Simulation summary

copper selenide CuSe in No. 129 by DFT-LDA => volume 17.9 Å³/atom; vs lab value: CuSe (P63/mmc): volume = 19.31 Å³/atom (diffraction)
NaBiS2 in R-3m, -0.5% biaxial strain in the (0001) plane by PET-OMAD-S (machine-learned potential) => volume 23.3 Å³/atom
NiPt in P-6m2, +1.2% uniaxial strain along [0001] by MEAM (force field) => volume 13.3 Å³/atom
copper cobalt sulfide CuCo2S4 in No. 227, at 10 GPa by GGA-PBEsol => volume 13.6 Å³/atom; vs lab value: CuCo2S4 (Fd-3m) at ambient pressure: volume = 15.14 Å³/atom (diffraction)
magnesium cadmium zinc selenide Mg2CdZnSe4 in No. 99 by GGA-PBE => volume 21.3 Å³/atom
HfTi2VO8 in Pmmm, -2% uniaxial strain along [001] by GGA-PBEsol => volume 10.6 Å³/atom
Pb2ZrTiO6 in Pmm2, -1% uniaxial strain along [001] by GGA-PBE => volume 14.3 Å³/atom
Si2GeSn in No. 156 by SevenNet-l3i5 (machine-learned potential) => volume 24.5 Å³/atom